Simulation summary

When KAs4N3O6 (P6/mmm) is calculated with r2SCAN+rVV10, the average volume per atom is 15.6 Å^3/atom. When HfVSeTe3 (Pm) is calculated with rVV10, the average volume per atom is 27.6 Å^3/atom. When Ti5Ru3 (P4/mmm) is calculated with PET-OMat-S (machine-learned potential), the average volume per atom is 15.1 Å^3/atom. We ran MS2 on CuAu-type copper indium sulfide ([110] axis strained uniaxially by +0.5%) and found that its average volume per atom is 21.3 Å^3/atom. Experimentally, unstrained CuInS2 (I-42d) has a volume of 21.20 Å³/atom (diffraction). We ran GFN1-xTB (tight binding) on In6BAs7 (R3m) and found that its average volume per atom is 25.9 Å^3/atom. When Gd2Ni8GaGe (Immm) is calculated with DFT-r2SCAN, the average volume per atom is 13.9 Å^3/atom. We ran MACE-MPA-0 (machine-learned potential) on Mg2Zn5O7 (Imm2) (ordered Imm2 structure with 29% unlike-atom pairs) and found that its average volume per atom is 12.4 Å^3/atom. When Tl2YBiS4 (P2/m) is calculated with AM05, the average volume per atom is 26.4 Å^3/atom. When Sc8Si2N2Se3S (C2/m) is calculated with DFT-PBEsol, the average volume per atom is 17.2 Å^3/atom. When AgZn5 (Cmmm) is calculated with PET-OMAD-S (machine-learned potential), the average volume per atom is 14.4 Å^3/atom. We ran DFT-PBEsol on Nb4Mo2Si3Ge (Imma) and found that its average volume per atom is 15.3 Å^3/atom. We ran r2SCAN+D3(BJ)-ATM on RbLiAg2Se2 (C2/m) and found that its average volume per atom is 30.2 Å^3/atom.